Calculated properties

- CaPb3 (Pm-3m): PBE volume 30 Å3/atom [experiment: volume 29.25 Å³/atom (diffraction)]
- zincblende GaSb (F4̄3m, #216): PBEsol volume 29 Å3/atom
- AgNiCuAl (P4mm): PET-OMat-S (machine-learned potential) volume 14 Å3/atom
- wilkmanite (Ni3Se4) (C2/m): PW91 volume 17 Å3/atom [experiment: volume 16.79 Å³/atom (diffraction)]
- monoclinic ordered MoSe₁.₂₅S₀.₇₅ (Cm, #8): PBE+D3(BJ) volume 19 Å3/atom
- tetragonal ordered In₀.₈Al₀.₂As (I4̄m2, #119): PBEsol volume 27 Å3/atom
- CaNi2Si (P63/mmc): PET-OMat-S (machine-learned potential) volume 17 Å3/atom [experiment: volume 17.16 Å³/atom (diffraction)]
- monoclinic TiBr₃Cl (P2, #3): PET-MAD-S 1.6+D3(BJ) (machine-learned potential) volume 29 Å3/atom
- cubic Cs₆TeSF₂ (Fm3̄m, #225): r²SCAN+D4 volume 38 Å3/atom
- tetragonal SrHfO₃ (I4/mcm, #140): PBEsol volume 13 Å3/atom
- hexagonal MoSn₂ (P6₂22, #180): PBEsol volume 19 Å3/atom
- rock-salt RbF (Fm-3m): PBEsol volume 22 Å3/atom [experiment: volume 22.43 Å³/atom (diffraction)]
- tetragonal LuNaSSe (I4₁md, #109): PBE volume 23 Å3/atom
- monoclinic Bi₄Sb₄S₆Te₃Se₃ (Pm, #6): PBE+D3(BJ) volume 27 Å3/atom
- orthorhombic TaVN₂ (Pmm2, #25): r2SCAN volume 10 Å3/atom
- hexagonal TiCu (P6̄m2, #187): EAM (force field) (remark: doubtful: it relaxed to a cell whose proportions differ from the given one's by over 8%) volume 15 Å3/atom [experiment: TiCu (P4/mmm): volume 14.08 Å³/atom (diffraction)]